We ran PBEsol on rock-salt yttrium monosulfide in Fm3̄m, no. 225 and found that its electronic density of states near the Fermi level (within about 0.4 eV) is 0.415 states/eV per atom, its modulus of rigidity (Hill average) is 47.59 GPa, its Hill-averaged Young's modulus is 124.0 GPa, its second-order elastic constant C11 is 265.3 GPa, its second-order elastic constant C12 is 24.24 GPa and its second-order elastic constant C44 is 22.57 GPa. Measurements on it find a shear modulus of 48.9 GPa (from the elastic constants, on a single crystal), a Young's modulus of 125.5 GPa (single crystal, isotropic average of ultrasonic single-crystal elastic constants), a C11 of 250 GPa, a C12 of 20 GPa and a C44 of 30 GPa.

We ran PBE on intermetallic NiCu in P4/mmm, no. 123 (on the lattice of IrCu) and found that its electronic density of states near the Fermi level (within about 0.2 eV) is 1.511 states/eV per atom, its mean magnitude of the group velocity on the Fermi surface is 2.307 10⁵ m/s, its DOS spin polarization near EF is -69.20 % and its maximum local spin moment is 0.430 μ_B.

When hexagonal diamond silicon (at 8 GPa) is calculated with PBEsol, the ΔV/V is -7.049 %.

When cesium silver bismuth chloride double perovskite is calculated with LDA, the volume per atom is 29 Å3/atom. Measurements on Cs2AgBiCl6 (Fm-3m) find a volume of 31.43 Å³/atom (293 K, diffraction).

When intermetallic RuCu in P6̄m2, no. 187 is calculated with r2SCAN, the electronic density of states near the Fermi level (within about 0.2 eV) is 1.192 states/eV per atom, the mean magnitude of the group velocity on the Fermi surface is 3.778 10⁵ m/s, the isotropically averaged Drude plasma energy is 7.327 eV, the ab-plane unscreened plasma frequency is 7.996 eV, the unscreened plasma frequency along c is 5.758 eV and the (ρλ)_avg over directions is 4.752 10⁻¹⁶ Ω m².

We ran PBEsol+SOC on rock-salt vanadium carbide and found that its electronic density of states near the Fermi level (within about 0.2 eV) is 0.543 states/eV per atom and its mean magnitude of the group velocity on the Fermi surface is 4.807 10⁵ m/s.

When AlCTi₂ MAX phase in P6₃/mmc, no. 194 (+3% biaxial strain in the (0001) plane) is calculated with r2SCAN, the electron-phonon resistivity at 300 K is 13 μΩ-cm. Measurements on unstrained AlCTi2 (P63/mmc) find a resistivity of 39 μΩ cm (300 K).

We ran LDA on rock-salt SrS in Fm-3m (remark: without LO-TO splitting) and found that its top zone-centre optical mode is 194 cm^-1. As measured, it has a zone-centre TO phonon of 185 cm⁻¹.

We ran PBEsol on intermetallic NiRuAl₂ in P4/mmm, no. 123 and found that its volume per atom is 13 Å3/atom.

We ran PET-OMAD-S (machine-learned potential) on tantalum hafnium nitride (TaHfN) in P4/nmm, no. 129 and found that its bulk modulus B0 is 180 GPa.

We ran PBEsol on tungsten and found that its volume per atom is 16 Å3/atom. In experiments on it, the volume is 15.85 Å³/atom (298 K, diffraction).

We ran PBEsol on NiAs-type SnCu in P63/mmc (+1% uniaxial strain along [0001]) and found that its strain averaged over the two transverse directions is -0.259 %.

We ran PBEsol on stannite Cu2CdSiTe4 in I-42m and found that its volume per atom is 27 Å3/atom.

When zirconium tantalum niobium nitride (Zr₂TaNbN₄) in P6̄m2, no. 187 is calculated with r2SCAN, the second-order elastic constant C33 is 598.3 GPa, the second-order elastic constant C44 is 138.8 GPa, the isotropic Poisson ratio (VRH) is 0.259, the vL (polycrystal) is 7.461 km/s, the polycrystalline transverse sound velocity is 4.256 km/s and the Debye temperature derived from elastic moduli is 628.2 K.

We ran HSE06 on zinc-blende beryllium telluride (+2% uniaxial strain along [111], other dimensions held) and found that its theoretical minimum direct energy gap is 4.201 eV. As measured, unstrained BeTe (zinc blende, F-43m) has a smallest direct gap of 4.1 eV (300 K, optical reflection).

When Cd₂HgSSe₂ in I4̄m2, no. 119 is calculated with r2SCAN, the effective mass of electrons is 0.06 m_0.